1. cubic inverse perovskite Ba₃SnN, gallium atom occupying a tin lattice site (Ga_Sn), 1 of 8 replaced: HISS density of states within about 0.4 eV of the Fermi energy 0.968 states/eV per atom
2. trigonal Ca₃CuIn₃Si₂ (P31m), neutral silicon antisite on the indium site (Si_In), 27-atom simulation cell, with respect to the elemental phases: DFT (PBEsol) formation energy E_f 0.45 eV
3. BaPt2Al2 (Cmme), Hg substituting for Al (4-fold site), 1 in 12: DFT (PBEsol) density of states within about 0.4 eV of the Fermi energy 0.534 states/eV per atom
4. La2YNi2B2N3 (I4/mmm), (100) surface, 3.6 Å film: DFT (PBEsol) electron work function 2.77 eV
5. triclinic Sn₂GeTe₄ (P1̄), neutral germanium vacancy defect (v_Ge), 35-atom simulation cell, with respect to the elemental phases: r2SCAN+rVV10+SOC (remark: doubtful: it includes the strain energy of another functional's geometry) formation energy E_f 0.12 eV
6. In2AlTe4 (I-42m), (101) surface, 5.7 Å film: DFT (PBEsol) electron work function 3.88 eV
7. tetragonal Mn₃AgN (P4̄m2), neutral nitrogen vacancy defect (v_N), 30-atom simulation cell, with respect to the elemental phases: DFT (PBEsol) formation energy E_f 2.43 eV
8. Fr₂SnI₄, (100) slab, slab thickness of about 12 Å, indexed in the ordered cell, I atoms nearest the surface replaced with Br: DFT (PBEsol) electron affinity (EA) 3.21 eV
9. orthorhombic TaCo₅(100) slab (Cmmm), film thickness 5.3 Å: EAM (force field) surface energy per unit area 2.15 J m⁻²
10. monoclinic InGa₅N₆(100) slab (C2), film thickness 9.7 Å: TASK theoretical band gap Eg 2.20 eV
11. tetragonal Ir₂Pt (I4/mmm), palladium atom occupying a platinum lattice site (Pd_Pt), 1 of 9 replaced: rMS-RPBEl density of states within about 0.4 eV of the Fermi energy 1.188 states/eV per atom
12. tetragonal BaAu₂ZnIn(100) slab (I4̄m2), film thickness 9.0 Å: DFT (r2SCAN) density of states within about 0.2 eV of the Fermi energy 0.459 states/eV per atom
13. CaO₃, (010) slab, slab thickness of about 9 Å: v2-sregTM ionization energy 5.07 eV
14. GeSb2Te4 (R3m), Ru substituting for Sb (site 2 of 2), 1 in 8: hybrid DFT (HSE06) theoretical largest gap near EF 0.326 eV, theoretical occupied-unoccupied gap 0.000 eV
15. hexagonal PtAg₃ (P6̄m2), gallium atom occupying a platinum lattice site (Ga_Pt), 1 of 9 replaced: DFT (r2SCAN) cell parameter a 2.833 Å, lattice parameter c 9.544 Å, avg. dopant–NN distance (12 neighbors) 2.850 Å, relative change in volume per atom 0.164 %
16. SrGeF6 (Fm-3m), (110) surface, 11.9 Å film: r2SCAN+SOC ionization energy 8.52 eV
17. tetragonal PbB₂Se₄ (I422): r2SCAN+rVV10 atomic volume 21.9 A^3/atom
18. tetragonal TiRh₄Al₅ (P4/mmm): DFT (r2SCAN) density of states within about 0.4 eV of the Fermi energy 0.348 states/eV per atom
19. monoclinic K₄Pt₂Te₃Se (Cm): hybrid DFT (HSE06) theoretical band gap Eg 1.69 eV
20. wurtz-stannite MgCu₂SiSe₄, bismuth atom occupying a silicon lattice site (Bi_Si), 1 of 4 replaced: DFT (PBEsol) (remark: doubtful) substitution energy 1.58 eV
21. tetragonal Pb₂SeTe(101) slab (P4/nmm), film thickness 8.4 Å: hybrid DFT (HSE06) theoretical band gap Eg 1.02 eV; vs measured: bulk PbSe0.5Te0.5 (alloy, Fm-3m): band gap 0.3 eV (300 K, optical gap)
22. hexagonal YAuSi(112̄0) slab (P6̄m2), film thickness 4.3 Å: DFT-LDA density of states within about 0.2 eV of the Fermi energy 0.946 states/eV per atom
23. monoclinic NiC₂N₂S₂ (C2/m): r2SCAN+rVV10 bulk modulus B 31 GPa; vs measured: bulk modulus 17 GPa (295 K, synchrotron powder XRD to 4 kbar)
24. MoNi3 (P63/mmc), (10-10) surface, 4.3 Å film: EAM (force field) surface energy per unit area 1.63 J m⁻²